According to rev-vdW-DF2, monoclinic ScNbS4 (P2/m) ((100) in-plane biaxial strain of +2.25%) has a density of states within about 0.2 eV of the Fermi level of 0.124 states/eV per atom, an energy relative to the unstrained cell of 9.395 meV/atom and a mean in-plane stress, positive in tension of 3.211 GPa. At the DFT-LDA level, HfNbSn2O8 (P-4m2) (remark: doubtful) shows a density of states within about 0.4 eV of the Fermi level of 0.245 states/eV per atom. At the WC level, monoclinic LiScBiNbO6 (Pm) (remark: doubtful: it includes the strain energy of another functional's geometry) shows a formation energy of -2.5 eV per atom. According to GGA-PBEsol, tetragonal CuRhAl2 (P4/mmm) has a formation energy of -0.6 eV per atom. According to GGA-PBEsol, titania-II (Pbcn) has a calculated band gap of 2.7 eV. In the lab, TiO2 (Pbcn) shows a band gap of 3.18 eV (powder, nanostructure, valence-loss EELS and UV-VIS diffuse reflectance). At the GGA-PBE level, MnCoB8 (P2/m) (+1.5% biaxial strain in the (001) plane) shows a net magnetic moment of 0.1 μB per atom. According to r²SCAN, rocksalt thorium nitride has a lattice constant a of 5.169 Å, a density of 11.83 g/cm³ and a mean distance to the nearest neighbour of 2.585 Å. In experiments on it, a = 5.159 Å (NaCl type, 298 K, melted, up to 1.2% oxygen impurity, Debye-Scherrer X-ray diffraction) and the density is 11.9 g/cm³. According to GGA-PBE, orthorhombic SnGeO4 (Cmmm) has a shear modulus (Hill average) of 93.09 GPa and a Young's modulus (Hill average) of 236.9 GPa. According to DFT-LDA, cubic perovskite thallium manganese trifluoride (uniaxially strained by +2.25% along [001], zero transverse strain) (remark: doubtful) has a mean electron effective mass of 0.48 electron masses. According to GGA-PBE, Sn2ZrTiO6 (Amm2) (+1.5% biaxial strain in the (001) plane) has a volume of 14 Å³ per atom. According to PBE+D3(BJ), monoclinic Cd3Zn3S5Se (Cm) (remark: doubtful: it includes the strain energy of another functional's geometry) has a formation energy of -0.7 eV per atom. At the r²SCAN level, Fe3Ag2TeO8 (P-1) shows a net magnetic moment of 0.3 μB per atom. According to vdW-DF-cx, MgSnO3 (R32) (remark: doubtful: it includes the strain energy of another functional's geometry) has a formation energy of -2.2 eV per atom. According to GGA-PBE, rhombohedral Ag2HN (R3m) has a volume of 14 Å³ per atom. At the SevenNet-l3i5 (machine-learned potential) level, trigonal SnSi3O8 (P3m1) (remark: without LO-TO splitting) shows a highest zone-center phonon frequency of 1185 cm⁻¹. According to PET-OMat-S (machine-learned potential), an ultrathin sheet of TaMoSe4 (uniaxially strained in-plane by +2%, normal to a shortest lattice vector, remaining dimensions unchanged) has an energy relative to the unstrained cell of 2.978 meV/atom and a uniaxial stress, positive in tension of 1.441 N/m. At the PET-OMat-S (machine-learned potential) level, L12 TiZn3 (Pm-3m) shows a formation energy of -0.2 eV per atom. At the EAM (force field) level, hcp ruthenium metal ((0001) in-plane biaxial strain of -1%) shows an energy relative to the unstrained cell of 6.241 meV/atom and a mean in-plane stress, positive in tension of -7.768 GPa. At the GGA-PBEsol level, rhombohedral InGaMgO4 (R3m) shows a lattice constant a of 3.345 Å, a lattice constant c of 25.30 Å, a density of 5.542 g/cm³, a mean distance to the nearest neighbour of 1.988 Å, a shortest distance from In to its first shell of neighbours of 2.191 Å and a longest distance from In to its first shell of neighbours of 2.215 Å. According to GGA-PBEsol, orthorhombic Ga2PAs (Pmn2_1) has a volume of 21 Å³ per atom. According to PET-OMat-S (machine-learned potential), monoclinic In2Ga2NAs3 (Pm) has a volume of 23 Å³ per atom. According to GGA-PBEsol, orthorhombic SnSi4C5 (Imm2) ((001) in-plane biaxial strain of -0.5%) has a mean electron effective mass of 0.29 electron masses. According to PBEsol+D3, CuAu-ordered AlGaAs2 (P-4m2) (remark: doubtful: it includes the strain energy of another functional's geometry) has a formation energy of -0.4 eV per atom. At the GGA-PBE level, monoclinic GeSi4C5 (Cm) (under 8 GPa pressure) shows a hole mass (harmonic mean over directions) of 0.477 m_e. According to TASK, orthorhombic WMo3Te8 (Pmm2) ((010) in-plane biaxial strain of +1.6%) has a mean electron effective mass of 0.83 electron masses. At the GGA-PBE level, Ni3Au3Sn2 (Pm) (+0.5% biaxial strain in the (001) plane) shows an energy relative to the unstrained cell of 0.351 meV/atom and a mean in-plane stress, positive in tension of 0.470 GPa. According to r²SCAN, GeSc2Se2Te2 (I-4m2) (-2% biaxial strain in the (001) plane) has a lattice constant a of 5.667 Å, a lattice constant c of 11.04 Å, a density of 5.391 g/cm³, a mean distance to the nearest neighbour of 2.776 Å, a shortest distance from Te to its first shell of neighbours of 2.836 Å and a longest distance from Te to its first shell of neighbours of 2.884 Å. At the DFT-LDA level, SnGe2SiO8 (Pmm2) (remark: doubtful: it includes the strain energy of another functional's geometry) shows a formation energy of -2.3 eV per atom. According to GLLB-SC, chalcopyrite copper aluminum sulfide (I-42d) (uniaxial strain ε = +2% along [100]) has a hole mass (harmonic mean over directions) of 0.758 m_e. When unstrained CuAlS2 (I-42d) is measured, the hole mass is 1.1 m_e (single crystal, heavy holes, topmost valence band V1, from exciton translation mass 1.0-1.3, exciton reflectivity analysis). According to GGA-PBE, hexagonal NaCuAs (P6_3/mmc) has a volume of 21 Å³ per atom. According to MACE-MPA-0+D3(BJ) (machine-learned potential), HfPtS4 (P2/m) (+0.8% uniaxial strain along [001]) has a volume of 20 Å³ per atom. At the AM05 level, cubic CuPtMn2 (F-43m) (remark: not the ground state) shows a mean Fermi velocity of 2.432 10⁵ m/s and a largest spin moment on one atom of 3.455 μB.